{"formula": "hexagonal BiAg2", "sg": "#191", "xc": "PET-OMAD-S (machine-learned potential)", "Voigt–Reuss–Hill shear modulus [GPa]": 18.47, "VRH-averaged elastic modulus E [GPa]": 51.48, "elastic constant C11 [GPa]": 121.7, "elastic constant C12 [GPa]": 83.76, "elastic constant C13 [GPa]": 54.07, "elastic constant C33 [GPa]": 107.9}
{"formula": "monoclinic CoZnPt2O4", "sg": "#10", "xc": "MACE-MPA-0 (machine-learned potential)", "Voigt–Reuss–Hill shear modulus [GPa]": 57.22, "VRH-averaged elastic modulus E [GPa]": 151.4}
{"formula": "tetragonal Li3PS2Se2", "sg": "#113", "case": "29% unlike-species pairs, Cmm2 ordering", "xc": "PET-OMAD-S (machine-learned potential)", "Voigt–Reuss–Hill shear modulus [GPa]": 12.46, "VRH-averaged elastic modulus E [GPa]": 32.25, "maximum zone-centre vibrational frequency of the computational cell [cm⁻¹]": 536.3, "Poisson's ratio (Voigt–Reuss–Hill average)": 0.294}
{"formula": "HfMn3Fe3Ge6", "sg": "P2", "xc": "PET-OMat-S (machine-learned potential)", "Voigt–Reuss–Hill shear modulus [GPa]": 82.42, "VRH-averaged elastic modulus E [GPa]": 204.4, "Poisson's ratio (Voigt–Reuss–Hill average)": 0.240, "longitudinal wave velocity of the polycrystalline aggregate [km/s]": 5.271, "transverse acoustic velocity vT in polycrystalline form [km/s]": 3.084, "elastic-constant Debye temperature TD [K]": 422.9}
{"formula": "trigonal Al2W3Hf3C4", "sg": "#156", "xc": "PET-OMat-S (machine-learned potential)", "Voigt–Reuss–Hill shear modulus [GPa]": 115.8, "VRH-averaged elastic modulus E [GPa]": 290.7, "elastic constant C11 [GPa]": 332.6, "elastic constant C12 [GPa]": 107.1, "elastic constant C13 [GPa]": 149.9, "elastic constant C33 [GPa]": 303.2}
{"formula": "monoclinic ordered W0.5Mo0.5Si2", "sg": "#3", "xc": "DFT (PBEsol)", "remark": "doubtful", "Voigt–Reuss–Hill shear modulus [GPa]": 159.2, "VRH-averaged elastic modulus E [GPa]": 387.5, "Poisson's ratio (Voigt–Reuss–Hill average)": 0.217, "longitudinal wave velocity of the polycrystalline aggregate [km/s]": 7.349, "transverse acoustic velocity vT in polycrystalline form [km/s]": 4.420, "elastic-constant Debye temperature TD [K]": 614.1}
{"formula": "rhombohedral ordered InP0.5As0.5", "sg": "#166", "xc": "PET-OMat-S (machine-learned potential)", "Voigt–Reuss–Hill shear modulus [GPa]": 27.82, "VRH-averaged elastic modulus E [GPa]": 72.23, "elastic constant C11 [GPa]": 96.59, "elastic constant C12 [GPa]": 37.56, "elastic constant C13 [GPa]": 45.17, "elastic constant C33 [GPa]": 87.62}
{"formula": "Al2Pt", "sg": "Fm-3m", "case": "on the lattice of Al2Cu", "xc": "PET-OMat-S (machine-learned potential)", "Voigt–Reuss–Hill shear modulus [GPa]": 19.49, "VRH-averaged elastic modulus E [GPa]": 56.43, "elastic constant C11 [GPa]": 201.1, "elastic constant C12 [GPa]": 170.6, "elastic constant C44 [GPa]": 22.96, "Poisson's ratio (Voigt–Reuss–Hill average)": 0.448}
{"formula": "KYS2", "sg": "R-3m", "xc": "PET-MAD-S 1.6 (machine-learned potential)", "Voigt–Reuss–Hill shear modulus [GPa]": 31.39, "VRH-averaged elastic modulus E [GPa]": 76.79, "elastic constant C11 [GPa]": 98.07, "elastic constant C12 [GPa]": 23.56, "elastic constant C13 [GPa]": 24.72, "elastic constant C33 [GPa]": 76.44}
{"formula": "tetragonal AuInP2", "sg": "#115", "xc": "PET-OMat-S (machine-learned potential)", "Voigt–Reuss–Hill shear modulus [GPa]": 19.07, "VRH-averaged elastic modulus E [GPa]": 51.90, "elastic constant C11 [GPa]": 144.9, "elastic constant C12 [GPa]": 45.72, "elastic constant C13 [GPa]": 52.94, "elastic constant C33 [GPa]": 52.29}
{"formula": "Heusler SnCo2Ti", "sg": "#225", "xc": "PET-OMat-S (machine-learned potential)", "Voigt–Reuss–Hill shear modulus [GPa]": 90.30, "VRH-averaged elastic modulus E [GPa]": 227.2, "elastic constant C11 [GPa]": 260.2, "elastic constant C12 [GPa]": 104.3, "elastic constant C44 [GPa]": 99.62, "Poisson's ratio (Voigt–Reuss–Hill average)": 0.258}
{"formula": "trigonal Te (tellurium)", "sg": "#152", "expt.": "shear modulus 16.67 GPa (A8, approximate), Young's modulus 41 GPa, C11 32.8 GPa (trigonal, adiabatic), C12 8.45 GPa (single crystal), C13 24.9 GPa (trigonal, single crystal, 298 K), C33 71.7 GPa (single crystal)", "xc": "DFT (PBEsol)", "remark": "doubtful", "Voigt–Reuss–Hill shear modulus [GPa]": 23.44, "VRH-averaged elastic modulus E [GPa]": 57.95, "elastic constant C11 [GPa]": 53.78, "elastic constant C12 [GPa]": 13.13, "elastic constant C13 [GPa]": 33.74, "elastic constant C33 [GPa]": 88.32}
{"formula": "orthorhombic CGeSi4", "sg": "#44", "xc": "GFN1-xTB (tight binding)", "Voigt–Reuss–Hill shear modulus [GPa]": 55.12, "VRH-averaged elastic modulus E [GPa]": 141.8, "Poisson's ratio (Voigt–Reuss–Hill average)": 0.286, "Vickers hardness (empirical model) [GPa]": 8.324, "longitudinal wave velocity of the polycrystalline aggregate [km/s]": 7.816, "transverse acoustic velocity vT in polycrystalline form [km/s]": 4.277}
{"formula": "rhombohedral VTi4CN4", "sg": "#160", "xc": "GFN1-xTB (tight binding)", "Voigt–Reuss–Hill shear modulus [GPa]": 105.3, "VRH-averaged elastic modulus E [GPa]": 273.6, "elastic constant C11 [GPa]": 389.3, "elastic constant C12 [GPa]": 185.6, "elastic constant C13 [GPa]": 140.3, "elastic constant C33 [GPa]": 347.6}
{"formula": "orthorhombic ordered Pt5TlAs0.5P0.5", "sg": "#47", "xc": "PET-OMAD-S (machine-learned potential)", "Voigt–Reuss–Hill shear modulus [GPa]": 53.49, "VRH-averaged elastic modulus E [GPa]": 147.7}
{"formula": "NaCl-type zinc monosulfide", "expt.": "ZnS (F-43m): shear modulus 31.5 GPa (295 K, Voigt-Reuss-Hill average of measured elastic constants); ZnS (phase not stated): Young's modulus 75 GPa (single crystal), Poisson's ratio 0.29 (CVD)", "xc": "PET-OMAD-S (machine-learned potential)", "Voigt–Reuss–Hill shear modulus [GPa]": 48.95, "VRH-averaged elastic modulus E [GPa]": 123.9, "elastic constant C11 [GPa]": 151.1, "elastic constant C12 [GPa]": 56.36, "elastic constant C44 [GPa]": 50.03, "Poisson's ratio (Voigt–Reuss–Hill average)": 0.265}